Formula & Space group & Case & Theory & Remark & Result & measured \\
\hline
h-BN & P63/mmc & -1% biaxial strain in the (0001) plane & LDA & doubtful & mh* (harmonic average over directions) 1.071 m_e & - \\
TaWCr₂P₄ & Amm2, No. 38 & +6.75% shear strain between [100] and [010] & PET-OMat-S (machine-learned potential) & - & energy difference ΔE with respect to the unstrained lattice 32.91 meV per atom; shear component of the stress tensor 11.06 GPa & - \\
PbSiGe₂ & R3m, No. 160 & - & PBE & - & mean atomic volume 27.5 Å³ per atom & - \\
Ti₃SiO₈ & P2/m, No. 10 & - & LAK & doubtful & average electron effective mass 1.05 m_e & - \\
YAu₂ & I4/mmm, No. 139 & - & MACE-MPA-0 (machine-learned potential) & - & mean atomic volume 21.5 Å³ per atom & - \\
In₅N₂P₃ & Cm, No. 8 & -2% biaxial strain in the (11-20) plane & r2SCAN & - & length of lattice vector a 6.640 Å; lattice parameter b 3.980 Å; c-axis length 16.02 Å; crystal density 5.505 g/cc; mean NN distance 2.302 Å; minimum first-shell distance around P 2.458 Å & - \\
CsOs2O6 & Fd-3m & +3% biaxial strain in the (001) plane & PET-OMAD-S (machine-learned potential) & - & mean atomic volume 15.0 Å³ per atom & - \\
Co₂NiSi₆ & P3̄m1, No. 164 & -1.2% uniaxial strain along [0001] & PBE & - & length of lattice vector a 3.811 Å; c-axis length 9.257 Å; crystal density 4.920 g/cc; mean NN distance 2.300 Å; minimum first-shell distance around Si 2.276 Å; longest Si–X distance (X = first-shell neighbor) 2.703 Å & - \\
Ba₃ZrSn₂O₉ & P3̄m1, No. 164 & - & SevenNet-l3i5 (machine-learned potential) & - & G_Hill 88.88 GPa; E_VRH 221.5 GPa; elastic constant C11 262.2 GPa; elastic constant C12 85.53 GPa; elastic constant C13 87.86 GPa; elastic constant C33 261.6 GPa & - \\
InGaN2 & P3m1 & +2% biaxial strain in the (0001) plane & HSE06@PBE & - & computed electronic band gap 1.08 eV & In0.5Ga0.5N (alloy, wurtzite, P63mc): band gap 1.75 eV (film, 295 K, optical absorption) \\
ordered Mg₀.₂₅Zn₀.₇₅S & P3m1, No. 156 & -0.75% biaxial strain in the (0001) plane & PBEsol & - & computed electronic band gap 2.23 eV & Mg0.25Zn0.75S (alloy, P63mc): band gap 3.95 eV (film, 300 K, optical transmission) \\
LiTaTeO₆ & Imma, No. 74 & on the lattice of LiBiTeO6 & PBEsol & - & computed minimum direct band gap 2.602 eV & - \\
ordered W₀.₅Mo₀.₅S₁.₅Se₀.₅ & P3m1, No. 156 & -4.5% biaxial strain in the (0001) plane & PBE+D3(BJ) & - & strain along the (0001) plane normal 1.647 % & - \\
Ga₂AlPAs₂ & P3m1, No. 156 & -0.75% biaxial strain in the (11-20) plane & SCAN & - & mh* (harmonic average over directions) 0.175 m_e; energy difference ΔE with respect to the unstrained lattice 0.592 meV per atom; direction-averaged in-plane stress σip (positive for tension) -1.371 GPa & - \\
Ag & R3̄m, No. 166 & -1.5% uniaxial strain along [1-100] & PBEsol & - & mean atomic volume 16.6 Å³ per atom & unstrained Ag (Fm-3m): volume 16.87 Å³/atom (diffraction) \\
WVS4 & P-6m2 & - & HSE06 & - & magnetic moment per atom 0.17 Bohr magnetons per atom & - \\
ordered Mg₀.₅Cd₀.₅SnO₃ & R3, No. 146 & -1% biaxial strain in the (0001) plane & SevenNet-l3i5 (machine-learned potential) & - & mean atomic volume 12.5 Å³ per atom & - \\
Tm₂MnB₄ & Ibam, No. 72 & - & PBE & - & mean atomic volume 14.8 Å³ per atom & - \\
MgGe₂TeO₆ & Fm3̄m, No. 225 & - & LAK & - & mean atomic volume 12.1 Å³ per atom & - \\
MnCoPdNi & Pmmm, No. 47 & -1% biaxial strain in the (100) plane & r2SCAN & - & magnetic moment per atom 1.69 Bohr magnetons per atom & - \\
TaVO₅ & Cmmm, No. 65 & at 3 GPa & PBEsol & - & computed electronic band gap 0.00 eV & - \\
Ta2W3CN4 & Amm2 & - & PBEsol & - & formation enthalpy -0.68 eV/atom & - \\
LiAgCl₂ & R3̄m, No. 166 & +0.8% uniaxial strain along [1-100] & SevenNet-l3i5 (machine-learned potential) & without LO-TO splitting & maximum zone-center phonon frequency (no LO-TO splitting) 251 cm^-1 & - \\
HfSn3S8 & R-3m & -1.5% uniaxial strain along [1-100] & PBEsol & - & computed minimum direct band gap 0.610 eV & - \\